Crystal & Space group & Case & Functional & Remark & Result & experimental value \\
\hline
C$_{6}$H$_{28}$N$_{6}$S$_{6}$Pb$_{2}$ & P$\bar{1}$, triclinic & - & DFT (r2SCAN) & doubtful: the cell isn't fully relaxed & volume 11 Å³/atom & - \\
Rh$_{8}$CuNi & P4/mmm, tetragonal & - & DFT (r2SCAN) & - & reflectance at 589 nm 80.73 %; refractive index at 589 nm 2.118; refractive index at 193 nm 0.723; extinction coefficient at 193 nm 2.055 & - \\
NbO$_{2}$ & I4$_{1}$/amd, tetragonal & ε$_{biax}$ = -1.5% in the (001) plane & DFT (PBEsol) & - & density of states within about 0.2 eV of the Fermi level 0.223 states/eV per atom; energy relative to the unstrained cell 12.88 meV/atom; mean in-plane stress, positive in tension -12.12 GPa & - \\
Ca$_{2}$Fe$_{2}$Sn$_{2}$C & C2/m, monoclinic & - & DFT (PBEsol) & - & density 5.541 g/cm³; mean distance to the nearest neighbour 2.229 Å; lattice constant a 11.13 Å; lattice constant b 4.163 Å; lattice constant c 7.304 Å; β of the conventional cell 128.6 ° & - \\
Mn$_{7}$Pt & P4/mmm, tetragonal & - & DFT (PBEsol) & not the ground state; doubtful & volume 11 Å³/atom & - \\
HfCo$_{2}$NiSi$_{5}$ & P3m1, trigonal & ε = +1.6% along [0001], all other strain components zero & DFT (r2SCAN) & - & density of states within about 0.2 eV of the Fermi level 0.350 states/eV per atom; energy relative to the unstrained cell 2.710 meV/atom; uniaxial stress, positive in tension 4.050 GPa & - \\
Ba2BiSbO6 & R-3 & +0.5% biaxial strain in the (0001) plane & PET-MAD-S 1.6 (machine-learned potential) & - & volume 16 Å³/atom & unstrained Ba2BiSbO6 (R-3): volume = 15.66 Å³/atom (diffraction) \\
C$_{4}$H$_{12}$I$_{4}$N$_{2}$ & P$\bar{1}$, triclinic & - & HSE06+D3 & - & computed band gap 2.8 eV & - \\
Sr$_{2}$RhAl & R3m, rhombohedral & - & DFT (r2SCAN) & - & lattice constant a 4.283 Å; lattice constant c 25.14 Å; density 3.807 g/cm³; mean distance to the nearest neighbour 2.884 Å & - \\
NiPbH$_{6}$ & R$\bar{3}$m, rhombohedral & - & RPA@r²SCAN & - & formation energy 0.3 eV/atom & - \\
SrAu$_{4}$Sb$_{4}$ & I4/m, tetragonal & - & HSEsol & - & density of states within about 0.2 eV of the Fermi level 0.203 states/eV per atom & - \\
VMo$_{3}$ & Fm$\bar{3}$m, cubic & pressurized to 5 GPa & vdW-DF2 & - & volume 16 Å³/atom & - \\